| Compound | Symmetry | System | Method | Remark | Theoretical smallest direct gap [eV] | experiment |
|---|---|---|---|---|---|---|
| orthorhombic HfSnO4 (hafnium tin oxide) | Pmn21, #31 | - | DFT-HSE06 | - | 2.790 | - |
| hexagonal RbIrTe2 (rubidium iridium telluride) | P63/mmc, #194 | using the CsIrTe2 cell parameters | DSH | - | 1.634 | - |
| NaZnSeH | R-3m | +0.75% biaxial strain in the (11-20) plane | vdW-DF3-opt2 | - | 1.980 | - |
| tetragonal Re-Al-Sn compound ReAlSn | I4mm, #107 | - | TASK | - | 1.212 | - |
| TiSn2Se6 | C2/m | - | HISS | - | 1.242 | - |
| orthorhombic Ba2SnF6 (barium tin fluoride) | Immm, #71 | - | PBE0 | - | 6.474 | - |
| Heusler AlNbRu2 | - | uniaxial [111] strain of +1% | DFT-HSE06 | doubtful | 0.529 | - |
| InBN2 | I-42d | - | DD-RSH-CAM | - | 3.240 | - |
| monoclinic Al3AsPSb | Cm, #8 | +4.5% shear, axes [010] and [001] | vdW-DF-cx | - | 0.778 | - |
| stannite CdCu2S4Sn | - | at 1.5 GPa | SCAN | - | 0.355 | CdCu2S4Sn (tetragonal, I-42m) at ambient pressure: band gap = 1.39 eV |
| Sn4MgSe2Te3 | R3m | on the lattice of Pb4MgSe2Te3 | HISS | - | 0.619 | - |
| orthorhombic GeO4Sr2 | Ama2, #40 | - | r2SCAN+D3(BJ)-ATM | - | 3.998 | - |
| tetragonal InAl2Sb3 (indium aluminum antimonide) | I-4m2, #119 | - | TASK | - | 1.802 | - |
| orthorhombic Al4As4GaSb | Imm2, #44 | using the InAl4As4Sb cell parameters | evGW0@r2SCAN | - | 1.914 | - |
| monoclinic GeMg2O6Ti | C2/m, #12 | using the Mg2SiGeO6 cell parameters | WC | - | 2.270 | - |
| tetragonal GaNaO4Si | I-4, #82 | - | MS0 | - | 5.007 | - |
| trigonal In2GaN3 (indium gallium nitride) | P-3m1, #164 | uniaxial [0001] strain of +1.5% | DFT-HSE06 | - | 1.529 | - |
| In3AlP4 | Pmm2 | - | evGW@r2SCAN | - | 1.874 | In3AlP4 (alloy, P63mc): band gap = 2.05 eV (nanostructure, 300 K, cathodoluminescence) |
| tetragonal CaCl2I2Rb2 | I4/mmm, #139 | (001) biaxial strain, ε = +1% | TASK | - | 6.067 | - |
| trigonal HfSSe3Sn | P3m1, #156 | - | HSE06+D3 | - | 1.998 | - |
| monoclinic Al2AsP | P21/m, #11 | - | sX-LDA | - | 0.712 | - |
| rhombohedral Pb5Se4Te | R3m, #160 | - | AM05 | - | 1.245 | - |
| trigonal CaClO6Tl | P312, #149 | - | DFT (LDA) | - | 0.845 | - |
| tetragonal MgCdZn2O4 (magnesium cadmium zinc oxide) | P-42m, #111 | - | mBJ | - | 2.627 | - |
| 1T-HfS2 | P-3m1 | - | GW (G0W0@PBE) | - | 2.948 | - |
| monoclinic Ba2O6PbPt2Sr | Cm, #8 | - | r2SCAN+rVV10+SOC | - | 1.130 | - |
| rhombohedral CrF6 (chromium fluoride) | R-3, #148 | at 2 GPa | DFT-HSE06 | - | 3.370 | - |
| monoclinic GeHfO3 | P21/m, #11 | - | Hartree-Fock | - | 9.597 | - |
| BaSr3Cl4Br4 | I4mm | - | DFT-HSE06 | - | 5.442 | - |
| tetragonal CdKO4P | I-4, #82 | - | GW (G0W0@r2SCAN) | - | 6.417 | - |
| tetragonal Cs2BeO2 (cesium beryllium oxide) | I4/mmm, #139 | - | GW (G0W0@HSE06) | - | 5.304 | - |
| orthorhombic Cd3HgSe2Te2 | Cmm2, #35 | - | revPBE0 | - | 1.635 | - |